Calculated properties

With HSE06 hybrid DFT, we obtain for wurtzite MgTe (space group P63mc) a computed direct band gap of 3.132 eV. When it is measured, the band gap is 3.49 eV (β, wurtzite, direct).
With MACE-MPA-0 (machine-learned potential), we obtain for Sc₂Li₂SiGe₃O₁₂ (space group P1, no. 1) a lowest zone-center optical phonon frequency (negative if imaginary) of 74.93 cm⁻¹.
With r2SCAN meta-GGA, we obtain for TiO₂ (titania) (space group C2/c, no. 15) a V/N of 16.1 Å3/atom. When TiO2 (P42/mnm) is measured, the volume is 10.39 Å³/atom (diffraction).
With GGA-PBEsol, we obtain for gallium-I (ε_biax = +1% in the (100) plane) (remark: doubtful: the k-mesh, or the interpolation on it, may be too coarse) a unit-cell edge length a of 4.480 Å, a crystal density of 5.933 g/cc, a mean distance to the closest neighbouring atom of 2.502 Å, a smallest first-neighbour distance of gallium of 2.502 Å, a maximum first-shell bond length around gallium of 2.771 Å and a strain along the (100) plane normal of -1.495 %. When Ga (A11, Cmce) is measured, a = 4.52 Å (293 K, on the paper's own axes). When unstrained Ga (α, Cmce) is measured, the density is 5.9 g/cm³.
With GGA-PBEsol, we obtain for CuPt-ordered In₀.₅Ga₀.₅As (ε_biax = +1.2% in the (0001) plane) a V/N of 25.9 Å3/atom.
With GGA-PBE, we obtain for ZnCd₂Te₃ (space group Cm, no. 8) (-0.5% uniaxial strain parallel to [001]) a computed band gap Eg of 0.61 eV.
With r2SCAN meta-GGA, we obtain for Ag₅In₃O₄ (space group C2/m, no. 12) (remark: doubtful: it relaxed to a cell whose proportions differ from the given one's by over 8%) a DOS near EF (about ±0.4 eV) of 0.249 states/eV per atom.
With MACE-MPA-0 (machine-learned potential), we obtain for YB₅C (space group P4mm, no. 99) a V/N of 9.6 Å3/atom.